ordered Hf0.25Zr0.75S2 [#25] | HSE06@PBE | calculated energy gap: 1.95 eV
CdBi4Te7 [P-3m1], on the lattice of GeBi4Te7 | HSE06@PBE | calculated energy gap: 0.59 eV
tetragonal perovskite barium metatitanate, (001) biaxial strain, ε = -1% | PBEsol | calculated energy gap: 1.83 eV; vs measured: unstrained BaTiO3 (tetragonal, P4mm): band gap 3.3 eV
NbSiC2 [#115] | PBE+SOC | calculated energy gap: 0.00 eV
ordered Ge2.5Si0.5N4 [#82], (001) biaxial strain, ε = -3% | HSE06@PBE | calculated energy gap: 3.73 eV
AuIn2Sn2 [#41], +4.5% biaxial (001) strain at constant perpendicular cell length | RPBE | calculated energy gap: 0.00 eV
AuSi2N3 [#36], +2.4% biaxial (100) strain at constant perpendicular cell length | HSE06@PBE | calculated energy gap: 2.68 eV
LiSnNO [#29] | HSE06@PBE | calculated energy gap: 2.82 eV
vacancy-ordered double perovskite rubidium hexachlorostannate(IV) | r²SCAN | calculated energy gap: 2.98 eV; vs measured: optical gap 4.42 eV (powder, diffuse reflectance)
HgBr2 (mercury dibromide) [#137] | GW (G₀W₀@PBE) | calculated energy gap: 2.36 eV; vs measured: HgBr2 (Cmc21): band gap 3.5 eV (end member of Hg(Br,I)2 series)
rock salt lanthanum monoarsenide | HSE06 | calculated energy gap: 0.00 eV
ordered Hf0.5Zr0.5S2 [#164], +4.5% biaxial (0001) strain at constant perpendicular cell length | GW (G₀W₀@PBE) | calculated energy gap: 1.91 eV
ordered Si0.75Ge0.25O2 [#12] | PBE0@PBE | calculated energy gap: 6.78 eV
MgGeSb2 [#33] | HSE06@PBE | calculated energy gap: 0.94 eV
GeBiSbTe4 [#160], (0001) biaxial strain, ε = -0.8% | rVV10 (remark: doubtful: the gap is so narrow that the bands may be crossed or inverted) | calculated energy gap: 0.05 eV; vs measured: unstrained GeBiSbTe4 (trigonal, R-3m): band gap 0.2 eV
Sc2InN3 [#164] | GW (G₀W₀@PBE) | calculated energy gap: 2.05 eV
Cu2CdSnO4 [C2/m], +0.75% biaxial strain in the (001) plane | PBE (remark: doubtful: the gap is so narrow that the bands may be crossed or inverted) | calculated energy gap: 0.03 eV
SiGeO4 [P21/c], +1.5% biaxial strain in the (001) plane | HSE06@PBE | calculated energy gap: 4.86 eV
ordered Ba2Sb0.5As0.25P0.25 [#38] | AM05 | calculated energy gap: 0.00 eV
PbSe (lead monoselenide), isolated sheet | PBE | calculated energy gap: 1.25 eV
polar orthorhombic zirconium(IV) oxide, -1.6% axial strain in the [001] direction | r²SCAN0 | calculated energy gap: 6.65 eV; vs measured: unstrained ZrO2 (P21/c): band gap 5.5 eV
tetragonal bismuth(III) oxybromide [#129] | GW (G₀W₀@PBE) | calculated energy gap: 3.18 eV; vs measured: band gap 2.7 eV (matlockite, indirect, approximate value)
cubic PbZrO3 [Pm-3m] | PBEsol | calculated energy gap: 2.33 eV
AuInTe2 [#187], with the lattice vectors of AuGaTe2 | PBE+D3(BJ) | calculated energy gap: 0.00 eV
LiRhCuBi [#216] | PBEsol | calculated energy gap: 0.00 eV
Li4NaF5 [I4/mmm], +1.12% shear strain between [001] and [100] | HSE06+D3(BJ) | calculated energy gap: 10.24 eV
Sc4YInN6 [#6] | HSE06 | calculated energy gap: 1.56 eV
CoCu2 [#139], (110) biaxial strain, ε = -1% | vdW-DF-cx | calculated energy gap: 0.00 eV
MgIr2O4 [Fd-3m], +3% biaxial strain in the (001) plane | PBEsol | calculated energy gap: 0.79 eV
ZrAl5C6 [#12] | revPBE | calculated energy gap: 0.00 eV
ordered W0.5Mo0.5O3 [#103], (001) biaxial strain, ε = -1.6% | rSCAN | calculated energy gap: 1.27 eV
KLaTi2O6 [#38] | PBE0 | calculated energy gap: 4.03 eV